Simulation summary

Pd3Ca2(100) in P4/mbm, film 10.5 angstroms in thickness | r²SCAN | average nearest-neighbor distance 2.759 angstrom | film thickness measured between the outermost atomic centers 9.279 angstrom | closest atom–atom distance 2.636 angstrom
Ti5Sb in Cmmm | GGA-PBEsol | volume per atom 17.1 Å³/atom
CoNiSi4 in Pmmn, (100) surface, 7.5 Å film | r²SCAN | average nearest-neighbor distance 2.300 angstrom | film thickness measured between the outermost atomic centers 5.781 angstrom | closest atom–atom distance 2.278 angstrom
sanguite (potassium trichlorocuprate(II)) | OFR2 (remark: not the ground state) | net magnetic moment μ 0.20 μB per atom
GaPt9Mg2 in P4/mmm, neutral vacancy on the Mg sublattice, 24-atom supercell, elemental reference states | MACE-MPA-0 (machine-learned potential) | E_f 3.30 eV
Al2YLaO6 in Imm2, neutral vacancy on the Y sublattice, 40-atom supercell, elemental reference states | GGA-PBEsol | E_f 12.26 eV
CuV3 in Pm-3n, neutral vacancy on the Cu sublattice, V-rich case, periodic cell with 32 atoms | r²SCAN (remark: doubtful) | E_f 2.99 eV
Rb2NbF6 in P-3m1 | r2SCAN+SOC | electronic DOS in a window of about ±0.4 eV centered on the Fermi energy 0.865 states/eV per atom
potassium vanadium antimonide in P6/mmm, substitutional As on the Sb site (3-fold site), on 1 of 15 sublattice sites | LDA (remark: doubtful: it includes the strain energy of another functional's geometry) | ΔE_sub -0.38 eV
copper germanium selenide in Cc | r²SCAN | lattice parameter a 6.784 angstrom | b-axis lattice constant 11.82 angstrom | cell length c 6.827 angstrom | ρ 5.609 g/cm³ | average nearest-neighbor distance 2.385 angstrom | β angle of the conventional unit cell 109.2 ° [experiment: a = 6.77, b = 11.862, c = 6.771 Å (single crystal, 293 K, single-crystal X-ray diffraction, on the paper's own axes); Cu2GeSe3 (tetragonal): density = 5.57 g/cm³ (experimental, not X-ray)]
Ga6In5AlO18 in P1 | r²SCAN | mean bond length at the Al site for 5-fold coordination 1.872 angstrom
SnNi3 in P63/mmc, substitutional Li on the Ni site, on 1 of 18 sublattice sites | HSE | electronic DOS in a window of about ±0.4 eV centered on the Fermi energy 0.387 states/eV per atom
CuTa2Sb3 in P-4m2 | HSE | calculated electronic band gap 0.00 eV
Zn4ScLa3(110) in P4/mmm, film 4.9 angstroms in thickness | GGA-PBEsol | work function 3.03 eV
YMoN3 in P21/m | GGA-PBEsol | bulk modulus K 133 GPa
Ga4InCuO8 in F-43m, neutral vacancy on the O sublattice (next to 3 Ga and 1 In), periodic cell with 28 atoms | r²SCAN | average displacement of first-nearest-neighbor atoms away from the defect site -0.047 angstrom | largest host-atom relaxation distance 0.450 angstrom
BiSc2NaO6 in R3, substitutional Cd on the Na site, on 1 of 4 sublattice sites | HSE (remark: doubtful) | calculated widest gap in the density of states around EF 2.834 eV
PtIrLa3(100) in C2/m, film 14.2 angstroms in thickness | MACE-MPA-0 (machine-learned potential) | surface energy 0.58 J/m²
Mn6Ge2P in P-62m | r²SCAN | electronic DOS in a window of about ±0.4 eV centered on the Fermi energy 0.484 states/eV per atom | spin polarization around the Fermi energy -45.79 % | largest local magnetic moment (spin contribution) 3.182 Bohr magnetons
AlCu2Ti in Fm-3m | r2SCAN+SOC | electronic DOS in a window of about ±0.4 eV centered on the Fermi energy 0.423 states/eV per atom
Ga3Zn7 in P-1 | N12 | electronic DOS in a window of about ±0.4 eV centered on the Fermi energy 0.271 states/eV per atom
KRbN6 in I422 | GGA-PBEsol | bulk modulus K 21 GPa
Rb2Se5(010) in C2/m, film 17.0 angstroms in thickness | r²SCAN | conduction band minimum below the vacuum level 3.43 eV
HgCu2SiSe2Te2 in Fmm2 | PET-OMat-S (machine-learned potential) | bulk modulus K 51 GPa